Within r2SCAN meta-GGA, Hf3Nb5C2N6 [Amm2] (-1% biaxial strain in the (001) plane) is found to have a calculated E_gap of 0.00 eV.
InGa2AlAs4 [Cm] was studied in HSE03, where its calculated E_gap equals 0.85 eV.
Within GW (G0W0 from PBE), GeSi₃ [P3m1, #156] ([0001] axis strained by +1.6%, remaining dimensions unchanged) is found to have a calculated E_gap of 0.90 eV.
Within PBE0, AlScInN₃ [P3m1, #156] is found to have a calculated E_gap of 3.09 eV.
Within vdW-DF-C09, SnMg₂SiN₄ [I4̄, #82] ((001) in-plane biaxial strain of +3%) is found to have a calculated E_gap of 2.14 eV.
Mo₂W₂SSe₇ [P3m1, #156] ((0001) in-plane biaxial strain of -1%) was studied in PBE0@PBE, where its calculated E_gap equals 1.77 eV.
Within SCAN, PbNbCSn [P3m1, #156] (3 GPa) is found to have a calculated E_gap of 0.00 eV.
Within DFT (PBE), FeCuK₂Cl₆ [P4/mmm, #123] is found to have a calculated E_gap of 0.00 eV.
AlGa₅N₆ [Pm, #6] was studied in DFT (PBEsol), where its calculated E_gap equals 2.04 eV.
Within HSEsol, ScAlN2 [R-3m] is found to have a calculated E_gap of 1.83 eV.
Within HSE06@PBE, AlInPSb [Pmm2, #25] (-2% [001] uniaxial strain) is found to have a calculated E_gap of 0.93 eV.
MgZn3Cd2O6 [Cm] was studied in PW91, where its calculated E_gap equals 0.68 eV.
Within HSE06@PBE, ZrSSe [P3m1] is found to have a calculated E_gap of 1.27 eV. Measurements on ZrSSe (alloy, P-3m1) find a band gap of 1.32 eV (optical absorption).
Within GW (G0W0 from PBE), MoWS₄ [P6̄m2, #187] is found to have a calculated E_gap of 1.29 eV. When MoWS4 (alloy, P63/mmc) is measured, the band gap is 1.4 eV (photoluminescence at ambient conditions).
Within rev-vdW-DF2, GeBiInTe₄ [I4̄m2, #119] is found to have a calculated E_gap of 0.00 eV.
Within DFT (PBE), SnPbSSe [R3m, #160] ((0001) in-plane biaxial strain of -1%) is found to have a calculated E_gap of 0.00 eV.
Co₅Fe₃ [Pmm2, #25] was studied in PW91, where its calculated E_gap equals 0.00 eV.
Within DFT-LDA, FeRuTe₂Se₂ [P2/m, #10] ((100) in-plane biaxial strain of +1.5%) (remark: doubtful: the gap is so narrow that the bands may be crossed or inverted) is found to have a calculated E_gap of 0.04 eV.
Within HSE06@PBE, Ta₂O₅ [Pbam, #55] is found to have a calculated E_gap of 4.76 eV. In the lab, Ta2O5 (phase not stated) shows a band gap of 4.0 eV (approximate).
ZnMgSSe [P3m1, #156] was studied in PBE0@PBE, where its calculated E_gap equals 3.66 eV.
TaWMo2 [P2/m] (-2% biaxial strain in the (001) plane) was studied in PBEsol+SOC, where its calculated E_gap equals 0.00 eV.
FeMnCdPb [P4mm] (at 4.5 GPa) was studied in WC, where its calculated E_gap equals 0.00 eV.
PbSiC₂ [R3m, #160] (constrained to the SnSiC₂ lattice) was studied in HSE06@PBE, where its calculated E_gap equals 1.40 eV.
Within DFT-LDA, Zn₂PBr [R3m, #160] ((0001) in-plane biaxial strain of +1%) is found to have a calculated E_gap of 0.00 eV.
Zr₃Si₃N₈ [P31c, #159] was studied in DFT (PBEsol), where its calculated E_gap equals 2.01 eV.
Within HSE06 hybrid DFT, YGa2N3 [P3m1] is found to have a calculated E_gap of 2.25 eV.
SnGeSi₂O₈ [Imm2, #44] ((010) in-plane biaxial strain of +1%) was studied in DFT-LDA, where its calculated E_gap equals 2.32 eV.
Within DFT (PBEsol), Cd3Mg3S5Se [Pmm2] is found to have a calculated E_gap of 0.60 eV.
Within GFN1-xTB (tight binding), a sheet of C (-2.4% biaxial strain in its plane) is found to have a calculated E_gap of 0.00 eV.
Within DFT (PBE), pyrochlore Y₂Ge₂O₇ [Fd3̄m, #227] (+1.2% [111] uniaxial strain) is found to have a calculated E_gap of 2.92 eV.
ScZnAlO4 [R3m] (-3.6% biaxial strain in the (0001) plane, other dimensions held) was studied in HSE06 hybrid DFT, where its calculated E_gap equals 5.38 eV.
Within GW (G0W0 from PBE), TiO₂ [Fm3̄m, #225] (constrained to the ZrO₂ lattice) is found to have a calculated E_gap of 1.80 eV. Experiment gives unstrained TiO2 (anatase, I41/amd) a band gap of 3.3 eV (approximate value).